When BAs (boron monoarsenide) (P6_3/mmc) (biaxial ε∥ = +1%, (0001) plane) is calculated with r2SCAN meta-GGA (remark: doubtful: the gap is so narrow that the bands may be crossed or inverted), the computed band gap is 0.09 eV. In experiments on unstrained BAs (F-43m), the band gap is 1.8 eV (approximate value). When BrCl2CsGe (P4/mmm) is calculated with DFT (PBEsol), the Debye temperature derived from elastic moduli is 213.3 K. When Bi2O6SrTi (R32) is calculated with BLYP, the mean atomic volume is 17.9 Å³ per atom. When Li2NbS6Ta (R3) is calculated with SevenNet-0 (machine-learned potential), the C11 is 59.80 GPa, the C12 is 30.54 GPa, the C13 is 28.77 GPa, the C33 is 74.57 GPa and the C44 is -1.62 GPa. When AsLi2NPb (P4/mmm) is calculated with WC, the DOS near EF (about ±0.2 eV) is 0.577 states/eV per atom. We ran DFT (PBEsol) on NaCl-type scandium monosulphide (biaxial ε∥ = -1%, (001) plane) and found that its DOS near EF (about ±0.2 eV) is 0.495 states/eV per atom, its ⟨vF⟩ is 7.600 10⁵ m/s, its ΔE vs. the undeformed cell is 3.289 meV per atom and its ⟨σ∥⟩ (tension positive) is -3.049 GPa. When GeSi5N8 (Pm) (-3% biaxial strain in the (010) plane) is calculated with HSE06+D3(BJ), the computed band gap is 5.16 eV. We ran DFT (PBE) on KLaO6Zr2 (Fm-3m) and found that its mean atomic volume is 14.4 Å³ per atom. When Al2B6Ru (R-3m) (R-3m ordered phase, 42% dissimilar pairs) is calculated with r2SCAN meta-GGA, the ΔEf is -0.02 eV/atom. When ordered Ga0.75Al0.25As (P3m1) is calculated with DFT (PBEsol), the mean atomic volume is 23.0 Å³ per atom. When cubic BaFeO3 (biaxial ε∥ = +1%, (001) plane) is calculated with HSE06 hybrid DFT, the net magnetization is 0.80 μ_B/atom. Experiment gives unstrained BaFeO3 (cubic perovskite, Pm-3m) a saturation moment per atom of 0.7 μB (powder, in a saturating field, magnetisation). When LuLaTe6 (Amm2) (+2.4% uniaxial strain along [100], other dimensions held) is calculated with PBE+D3(BJ), the average nearest-neighbor distance is 3.128 angstrom, the shortest Lu nearest-neighbour distance is 3.114 angstrom and the longest Lu–neighbour distance in the first coordination sphere is 3.285 angstrom.